Calculated properties

| Crystal | Space group | Case | observed | Theory | Remark | Result |
|---|---|---|---|---|---|---|
| Nb4SiC2Sb | P-6m2, No. 187 | - | - | PBEsol+DMFT | - | largest local d moment surviving at long times in the paramagnet 0.100 μ_B; maximum instantaneous local moment of a d shell 1.704 μ_B; quasiparticle mass enhancement 1/Z 1.071 |
| Mg2Ta2O7 | C2/m, No. 12 | - | - | MACE-MPA-0 (machine-learned potential) | - | bulk modulus B 104 GPa |
| L10 CoPt | P4/mmm, No. 123 | - | net moment = 1.2 μB/atom | HSEsol | doubtful: the cell isn't fully relaxed | total magnetic moment per atom 1.4 μB per atom |
| Al2S3 | R-3 | - | Al2S3 (P61): band gap = 4.1 eV | PBEsol0 | - | calculated minimum direct band gap 4.043 eV |
| Mg3Sb2O8 | R-3m | - | - | r2SCAN+D3(BJ) | - | formation enthalpy -2.1 eV per atom |
| Na2MgCl4 | Cmmm, No. 65 | - | - | SevenNet-l3i5 (machine-learned potential) | - | mean atomic volume 25 Å^3/atom |
| TaTiN | P-3m1, No. 164 | - | - | PBEsol | - | DOS within ~0.2 eV of EF 0.294 states/eV per atom; Voigt–Reuss–Hill shear modulus 134.8 GPa; Young's modulus E in the Hill approximation 341.0 GPa; stiffness matrix element C11 447.7 GPa; stiffness matrix element C12 133.5 GPa; stiffness matrix element C13 138.8 GPa |
| Li2LaBiSe4 | P2/m, No. 10 | - | - | PBEsol | - | static k value 48 |
| ordered Ga0.5Al0.5As0.5Sb0.5 | Pmm2, No. 25 | -0.5% biaxial strain in the (001) plane | - | PBEsol | - | mean atomic volume 26 Å^3/atom |
| ordered Ba0.5Sr0.5TaNO2 | I4mm, No. 107 | - | - | PBEsol | - | formation enthalpy -2.4 eV per atom |
| Sc2Au2CuZnAl2 | P-4m2, No. 115 | - | - | PET-MAD-S 1.6 (machine-learned potential) | - | bulk modulus B 104 GPa |
| Cu2Al2SeSTe2 | C2 | +3% uniaxial strain along [010] | - | r2SCAN | - | mean atomic volume 24 Å^3/atom |
| Ta2NbV3Mn6 | Cmmm, No. 65 | - | - | BLYP | - | DOS within ~0.4 eV of EF 0.512 states/eV per atom |
| Sn2Si3Ge3 | Pm | - | - | BEEF-vdW | - | mean atomic volume 25 Å^3/atom |
| MgCuAl | Imma, No. 74 | at 10 GPa | - | PET-OMAD-S (machine-learned potential) | - | lowest Γ-point phonon frequency excluding acoustic modes (imaginary reported as negative) 101.8 cm-1 |
| CaIrSn | P4/nmm, No. 129 | - | - | AM05 | - | DOS within ~0.2 eV of EF 0.483 states/eV per atom |
| TaNi6Sn | P4/mmm, No. 123 | +2% biaxial strain in the (110) plane | - | PET-OMat-S (machine-learned potential) | - | mean atomic volume 13 Å^3/atom |
| Ca2PbTe3 | P-3m1 | - | - | LDA | - | mean atomic volume 31 Å^3/atom |
| SrIr3Ga2 | P6/mmm, No. 191 | - | - | HSE06 | without LO-TO splitting | maximum zone-center phonon frequency (no LO-TO splitting) 270 cm-1 |
| HfCu2Si2 | I4/mmm, No. 139 | - | - | revTPSS | - | calculated energy band gap 0.0 eV |
| ordered PtSe0.75S1.25 | P3m1, No. 156 | - | - | rVV10 | - | mean atomic volume 20 Å^3/atom |
| Zn3IrSn8 | Pm-3m, No. 221 | - | - | HSE06 | - | lowest Γ-point phonon frequency excluding acoustic modes (imaginary reported as negative) 48.77 cm-1 |
| ordered AlSb0.25As0.75 | P2_1, No. 4 | - | - | PBEsol | doubtful: the gap is so narrow that the bands may be crossed or inverted | calculated energy band gap 0.1 eV |
| SrZrPd2 | P4/mmm | -1% biaxial strain in the (001) plane | - | HSE06 | - | lowest Γ-point phonon frequency excluding acoustic modes (imaginary reported as negative) 61.98 cm-1 |
| Cu2CdSnSe3S | Cm, No. 8 | - | - | PBEsol | - | mean atomic volume 23 Å^3/atom |
| Rb2Te5 | C2/m, No. 12 | - | - | PET-OMAD-S (machine-learned potential) | - | mean atomic volume 37 Å^3/atom |
| BaLa3Pd | Pm-3m, No. 221 | - | - | TPSS | - | mean atomic volume 40 Å^3/atom |
| Au3Ag4 | Immm | - | - | r2SCAN | without LO-TO splitting | maximum zone-center phonon frequency (no LO-TO splitting) 151 cm-1 |
| FePd | I4_1/amd, No. 141 | - | FePd (alloy, Fm-3m): saturation moment per atom = 1.685 μB (magnetic induction) | OFR2 | - | total magnetic moment per atom 1.7 μB per atom |
| MgYCu4 | F-43m | - | - | MS-B86bl | - | mean atomic volume 15 Å^3/atom |
| LaSF | P4/nmm, No. 129 | - | - | r2SCAN | - | formation enthalpy -3.5 eV per atom |
| ordered Si0.5Ge0.5O2 | C222_1, No. 20 | - | - | PET-OMAD-S (machine-learned potential) | - | shear sound speed (polycrystalline) 3.030 km/s; Debye temperature ΘD from the average sound velocity 399.1 K |